Computed values

| compound | space group | case | functional | remark | result | lab value |
|---|---|---|---|---|---|---|
| W5TiAl2 | P-4m2 | - | r2SCAN+SOC | - | density of states within about 0.2 eV of the Fermi energy 0.422 states/eV per atom | - |
| NiAlO3 | R-3, No. 148 | - | PET-OMat-S (machine-learned potential) | without LO-TO splitting | ω_max(Γ) 640 cm-1 | - |
| Na2MgSnSe4 | I-4 | at 2 GPa | r2SCAN+D3(BJ)-ATM | without LO-TO splitting | ω_max(Γ) 334 cm-1 | - |
| CaAlSi | Cmcm, No. 63 | - | PET-OMat-S (machine-learned potential) | - | bulk modulus B_0 61 GPa | - |
| Au3Zn2Al | Cmmm, No. 65 | at p = 10 GPa | PBEsol | - | theoretical VBM–CBM gap 0.00 eV | - |
| La2YInN | P4/mmm | - | LDA | - | volume 24.0 A^3/atom | - |
| In2Al5As6Sb | R3m, No. 160 | -2.25% (0001) biaxial strain | r²SCAN | - | a-axis lattice constant 4.045 Å; lattice parameter c 72.34 Å; calculated density 4.548 g cm⁻³; average nearest-neighbor distance 2.491 Å; shortest Sb–neighbor distance in the first coordination shell 2.645 Å; longest center-to-vertex distance in the Sb coordination polyhedron 2.698 Å | - |
| WVS3Se | P3m1, No. 156 | +1.5% (0001) biaxial strain | PBEsol | - | density of states within about 0.2 eV of the Fermi energy 0.340 states/eV per atom; DOS spin polarization near E_F -56.40 %; largest on-site spin moment 0.926 μ_B | - |
| 1T-TiS2 | - | +3.38% [11-20]/[1-100] shear strain | GFN1-xTB (tight binding) | - | theoretical VBM–CBM gap 0.00 eV | unstrained TiS2 (CdI2 type, P-3m1): band gap 0.3 eV (single crystal) |
| Ba2HfSe4 | I4/mmm, No. 139 | +1% (001) biaxial strain | PBEsol+D3(BJ) | without LO-TO splitting | ω_max(Γ) 245 cm-1 | - |
| Zn5NiO6 | C2/m, No. 12 | +4.5% [100]/[010] shear strain | M08-HX | - | magnetization M 0.17 Bohr magnetons per atom | - |
| KHg2AlS4 | I222, No. 23 | at p = 1.5 GPa | mBEEF | - | volume 25.7 A^3/atom | - |
| MoNi6In | P4/mmm, No. 123 | - | r²SCAN | - | enthalpy of formation -0.04 eV per atom | - |
| Cs2ThBr5I | I4mm, No. 107 | +1.6% [100] uniaxial strain, lateral dimensions fixed | PBEsol | without LO-TO splitting | ω_max(Γ) 189 cm-1 | - |
| Ca2Ti2SnSiO10 | C2, No. 5 | +2.25% biaxial strain in (010), no Poisson relaxation | r2SCAN+D3(BJ) | - | E_strained − E_unstrained 9.635 meV atom⁻¹; average in-plane stress (tensile positive) 5.336 GPa | - |
| Mg2HfZn3 | P4/mmm, No. 123 | - | HSE06 | - | volume 17.9 A^3/atom | - |
| GaBP2 | P-4m2 | at 8 GPa | LC-ωPBE | - | volume 14.3 A^3/atom | - |
| NH4At | Imm2 | - | r²SCAN | doubtful: two programs disagree under PBEsol | lattice parameter c 5.169 Å | - |
| IrWO5 | Amm2 | - | rMS-RPBEl | - | density of states within about 0.2 eV of the Fermi energy 0.246 states/eV per atom | - |
| MgCuZn2Se4 | I-42m, No. 121 | - | MS0 | doubtful: the average over energy may be far from the value at the Fermi level itself, and can even change the other way | density of states within about 0.2 eV of the Fermi energy 0.658 states/eV per atom | - |
| MgLaAg2Zn2 | P-3m1, No. 164 | - | HISS | - | volume 21.4 A^3/atom | - |
| chromatite (CaCrO4) | - | at p = 5 GPa | PBEsol | - | change in cell volume -5.388 % | - |
| AgIn4AlTe8 | P-42m, No. 111 | - | PBEsol | - | G_VRH 13.93 GPa; Young's modulus (Voigt–Reuss–Hill average) 35.71 GPa; C11 40.28 GPa; C12 22.21 GPa; C13 20.89 GPa | - |
| MoAu | Cmme, No. 67 | - | PBEsol | - | density of states within about 0.2 eV of the Fermi energy 0.679 states/eV per atom; average v_F 5.270 10⁵ m/s | - |
| TiSn2S4Se2 | P-3m1, No. 164 | - | HISS | - | theoretical E_g^dir 1.419 eV | - |
| BaTiS3 | R-3c, No. 167 | - | r²SCAN | - | theoretical E_g^dir 0.283 eV | BaTiS3 (quasi-1D hexagonal, P63cm): band gap 0.28 eV (optical absorption) |
| Cu2CrAlO4 | C2/m | - | r²SCAN | - | theoretical VBM–CBM gap 2.10 eV | Cu2CrAlO4 (alloy, R-3m): smallest direct gap 3.17 eV (film, transmittance) |
| Zn2PbO4 | Cmmm, No. 65 | - | HSE06 | - | enthalpy of formation -1.20 eV per atom | - |
| BNbO4 | I-4, No. 82 | - | r²SCAN | - | enthalpy of formation -2.64 eV per atom | - |
| K3NaTe4O10 | Pm, No. 6 | - | HSE06 | - | theoretical VBM–CBM gap 3.39 eV | - |
| ScZn3GaO6 | R3m, No. 160 | - | PBEsol | - | frequency of the lowest Γ-point optical mode (negative values denote imaginary frequencies) 59.33 cm-1; orientationally averaged electronic relative permittivity ε_r,∞ 4.522; average κ_L at 300 K 17.04 W/m-K; basal-plane (⊥ c) lattice thermal conductivity at T = 300 K 21.33 W/m-K; directionally averaged lattice thermal conductivity at 300 K without isotope scattering 17.75 W/m-K; long-wavelength index of refraction (isotropic average) 2.127 | - |
| Cd5SSe2Te2 | R3m, No. 160 | - | PBEsol | without LO-TO splitting | ω_max(Γ) 204 cm-1 | - |